First-principles data

Task: estimate the r2SCAN+rVV10 result for C19H16N4S in P-1.
Answer: distance to the next valence band 0.07 eV

Task: estimate the HSE result for SrAgAs in P63/mmc, no. 194.
Answer: computed band gap 0.36 eV

Task: estimate the r²SCAN result for Mg2Pd2In in R-3m, no. 166.
Answer: permittivity at 633 nm (ε1) -8.6 and permittivity at 633 nm (ε2) 6.4

Task: estimate the r2SCAN+rVV10 result for C12H10N2O4S in P-1.
Answer: mean electron effective mass 28.00 electron masses

Task: estimate the r2SCAN+U result for Sr2FeNpO6 in P21/c.
Answer: elastic constant (C44) 57.6 GPa, elastic constant (C55) 49.6 GPa, elastic constant (C66) 44.8 GPa, elastic constant (C15) 12.3 GPa, elastic constant (C25) 0.7 GPa and elastic constant (C35) 5.5 GPa

Task: estimate the r2SCAN+U result for MnInVF6 in C2, no. 5.
Answer: site moments (Mn) 4.26 μB and site moments (V) 1.54 μB

Task: estimate the r²SCAN result for Y2Ga2Al in P4/mbm, no. 127.
Answer: wavelength (dip in reflectance) 570 nm and reflectance (dip in reflectance) 47 %

Q: What does r2SCAN+U give for Fe2AlO2(BO3) in Pbam, no. 55?
A: The mean Bader charge (Fe) is 1.46 e, the mean Bader charge (Al) is 2.59 e, the mean Bader charge (B) is 2.41 e and the mean Bader charge (O) is -1.58 e.

Task: estimate the r²SCAN result for LaNi2Sn in Pnma, no. 62.
Answer: reflectance (450 nm) 48 %, reflectance (550 nm) 53 %, reflectance (633 nm) 56 % and reflectance (650 nm) 56 %

Q: What does r2SCAN+rVV10 give for C17H16ClN2O2P in P-1?
A: The mean electron effective mass is 6.80 electron masses.

Q: What does r²SCAN give for Ca3In in P63/mmc?
A: The mean Bader basin volume (Ca) is 19.3 Å³ and the mean Bader basin volume (In) is 64.7 Å³.

Q: What does r²SCAN give for CaRuSi3 in I4mm, no. 107?
A: The electrons per atom (filled shells, Ru 4d) is 7.7, the band centre from the Fermi level (filled shells, Ru 4d) is -2.73 eV, the electrons per atom (filled shells, Si 3p) is 2.8 and the band centre from the Fermi level (filled shells, Si 3p) is -3.73 eV.

Q: What does r²SCAN give for TiNi2B4 in Immm, no. 71?
A: The states at the Fermi level per eV per atom of its element (Ti 3d) is 0.44, the states at the Fermi level per eV per atom of its element (Ni 3d) is 0.71 and the states at the Fermi level per eV per atom of its element (B 2p) is 0.17.

Task: estimate the r2SCAN shifted to the HSE06 gap result for K4P2O7 in P63/mmc, no. 194.
Answer: refractive index at long wavelengths 1.50, electronic permittivity 2.26, refractive index at 589 nm 1.51, birefringence at long wavelengths 0.002, birefringence at 589 nm 0.002 and Abbe number 74
When K4P2O7 (phase not stated) is measured, the refractive index is 1.495 (at 589 nm, in the basal plane).

Task: estimate the r2SCAN+U result for FeNbO4 in Pnc2, no. 30.
Answer: net magnetic moment 0.00 μB per atom

Q: What does r²SCAN give for Cs3BaCa2H9 in P-3m1, no. 164?
A: The computed least direct gap is 3.15 eV.

Task: estimate the r2SCAN+rVV10 result for K4Ta2S11 in P-1, no. 2.
Answer: cohesive energy with spin-orbit coupling 4.21 eV/atom

Task: estimate the r2SCAN+rVV10 result for BaMnSe3 in C2/c, no. 15.
Answer: volume 25.1 Å³ per atom

Task: estimate the r²SCAN result for LaCu2Al4Si in P4/nmm, no. 129.
Answer: plasma frequency 4.29 eV, rms Fermi velocity 7.46 ×10⁵ m/s, resistivity times mean free path 22.7 ×10⁻¹⁶ Ω m², lowest plasma frequency 2.65 eV, highest plasma frequency 4.91 eV and resistivity times mean free path along best axis 18.5 ×10⁻¹⁶ Ω m²

Task: estimate the r²SCAN result for LiMgPdSn-type CrFeCoGa.
Answer: net magnetic moment 0.50 μB per atom
Experiment gives it a saturation moment per atom of 0.5175 μB (cubic quaternary Heusler, LiMgPdSn type, 8 K, magnetisation isotherm).

Task: estimate the r²SCAN result for Sc3MgHf2 in P4/mmm.
Answer: states at the Fermi level per eV per atom of its element (Sc 3d) 0.87 and states at the Fermi level per eV per atom of its element (Hf 5d) 0.93

Q: What does HSE give for Li2In2SiSe6 in Cc, no. 9?
A: The computed band gap is 2.46 eV.
In experiments on it, the band gap is 2.54 eV (powder).

Task: estimate the r2SCAN+rVV10 result for C12H8BrClN2O4 in P-1, no. 2.
Answer: electrons per atom (filled shells, C 2p) 2.6, band centre from the valence band top (filled shells, C 2p) -4.63 eV, electrons per atom (filled shells, H 1s) 0.6, band centre from the valence band top (filled shells, H 1s) -5.67 eV, electrons per atom (filled shells, O 2p) 4.5 and band centre from the valence band top (filled shells, O 2p) -3.35 eV

Task: estimate the r2SCAN+rVV10 shifted to the HSE06 gap result for KTl2AsCl6 in R-3, no. 148.
Answer: refractive index at long wavelengths 2.01, electronic permittivity 4.02, refractive index at 589 nm 2.08, birefringence at long wavelengths 0.004, birefringence at 589 nm 0.007 and Abbe number 18